Computed values

## orthorhombic MoTiHf2Si4 (Pmmm), under 9 GPa
PET-OMAD-S (machine-learned potential) results
volume: 14.7 Å³ per atom

## rhombohedral SnGe (R-3m), (0001) in-plane biaxial strain of +3%
DFT (PBE) results
calculated band gap: 0.00 eV

## orthorhombic HgCuAgI4 (P222), (001) in-plane biaxial strain of +2%
r2SCAN+D4 results
calculated smallest direct gap: 0.757 eV

## TiZrWS6, isolated sheet
PBE+rVV10L results
work function: 5.51 eV

## monoclinic In2Cu2SSe3 (C2)
PET-MAD-S 1.6 (machine-learned potential) results
bulk modulus: 61 GPa

## trigonal WTaSe2Te2 (P3m1)
DFT (PBE) results
density of states within about 0.2 eV of the Fermi level: 0.520 states/eV per atom

## tetragonal WO3 (P4/nmm)
DFT (PBE) results
bulk modulus: 140 GPa
measured: WO3 (P21/c): bulk modulus 27 GPa

## Rh (Fm-3m)
DFT (PBEsol) results
volume: 13.5 Å³ per atom
measured: volume 13.75 Å³/atom (diffraction)

## rhombohedral Al4CoPt3 (R3)
PET-OMat-S (machine-learned potential) results
elastic constant C44: 73.19 GPa

## PtAu (R-3m), -0.8% biaxial strain in the (0001) plane
DFT (PBEsol) results
volume: 16.0 Å³ per atom

## orthorhombic GeSiCSn (Pmn2_1)
DFT-LDA results
volume: 17.5 Å³ per atom

## monoclinic AlGaIn2Sc4N8 (Cm), ε = +4.5% along [010], all other strain components zero
DFT (PBEsol) results
hole mass (harmonic mean over directions): 0.566 m_e
energy relative to the unstrained cell: 24.94 meV/atom
uniaxial stress, positive in tension: 15.65 GPa